We ran PBEsol+D3(BJ) on GaBPSb (P3m1) ((0001) biaxial strain, ε = +3%) and found that its calculated VBM–CBM gap is 0.51 eV.
We ran HSEsol on HgTe (F-43m) (keeping the CdTe lattice) and found that its calculated VBM–CBM gap is 0.00 eV. Experiment gives unstrained HgTe (F-43m) a band gap of 0.0 eV (300 K).
When B1 MgSe is calculated with PBEsol, the calculated VBM–CBM gap is 1.77 eV. In the lab, MgSe (zinc blende, F-43m) shows a band gap of 4.05 eV (300 K).
We ran RPBE on InAlSb$_{2}$ (P3m1) and found that its calculated VBM–CBM gap is 0.57 eV.
When antifluorite Rb$_{2}$S is calculated with PBEsol, the calculated VBM–CBM gap is 2.02 eV.
We ran HSE06@PBE on rutile SnO2 (P42/mnm) and found that its calculated VBM–CBM gap is 2.72 eV. Measurements on SnO2 (P42/mnm) find a band gap of 3.6 eV (rutile, single crystal).
We ran PBE on TiNbCN (R3m) and found that its calculated VBM–CBM gap is 0.00 eV.
When tetragonal MgF$_{2}$ is calculated with GW (G₀W₀@PBE), the calculated VBM–CBM gap is 11.32 eV. Experimentally, it has a band gap of 12.4 eV (reflectance).
When β-SiC is calculated with r²SCAN, the calculated VBM–CBM gap is 1.75 eV. As measured, it has a band gap of 2.42 eV (2 K).
When KLiSe (P4/nmm) is calculated with PBEsol, the calculated VBM–CBM gap is 2.58 eV.
When CaZn$_{2}$Sb$_{2}$ (P-3m1) (at 1.5 GPa) is calculated with r²SCAN, the calculated VBM–CBM gap is 0.19 eV. Measurements on CaZn2Sb2 (P-3m1) at ambient pressure find a band gap of 0.26 eV (polycrystal, thermal gap from the Seebeck maximum).
We ran GW (G₀W₀@PBE) on cubic CsGeBr$_{3}$ (Pm-3m) and found that its calculated VBM–CBM gap is 0.93 eV.
We ran HSE06 on cubic BP (-2% strain applied along the [111] axis) and found that its calculated VBM–CBM gap is 1.93 eV. Experimentally, unstrained BP (F-43m) has a band gap of 2.1 eV.
We ran PBEsol on orthorhombic OsB$_{2}$ (Pmmn) ((010) biaxial strain, ε = +1.2%) and found that its calculated VBM–CBM gap is 0.00 eV. Measurements on unstrained OsB2 (Pmmn) find a band gap of 0 eV (a metal, no gap).
We ran LDA on NiMo (Pm-3m) and found that its calculated VBM–CBM gap is 0.00 eV.
When double perovskite Cs$_{2}$NaYCl$_{6}$ is calculated with HSE06@PBE, the calculated VBM–CBM gap is 6.69 eV.